* orthorhombic Cs2Li14O14Pb3 (Immm, #71): DFT-r2SCAN cell volume per atom 11.5 A^3/atom
* rhombohedral Ga2N3Ti5 (R-3m, #166): DFT-r2SCAN cell volume per atom 12.2 A^3/atom
* rhombohedral Ba3BiNaO6 (R-3c, #167): DFT-r2SCAN cell volume per atom 17.3 A^3/atom
* monoclinic ClFeLiMoO4 (P21/m, #11): r2SCAN+U cell volume per atom 15.4 A^3/atom; vs observed: volume = 15.05 Å³/atom (diffraction)
* Ho2SiO4S (Pbcm): DFT-r2SCAN cell volume per atom 13.7 A^3/atom; vs observed: volume = 13.92 Å³/atom (diffraction)
* orthorhombic BaGa3LaO7 (Cmm2, #35): DFT-r2SCAN cell volume per atom 15.1 A^3/atom
* 6R-Se2Ta (R3m, #160): r2SCAN+rVV10 cell volume per atom 22.1 A^3/atom; vs observed: Se2Ta (P63/mmc): volume = 21.58 Å³/atom (diffraction)
* orthorhombic B2BaO6Zn2 (P212121, #19): DFT-r2SCAN cell volume per atom 12.6 A^3/atom; vs observed: volume = 12.63 Å³/atom (diffraction)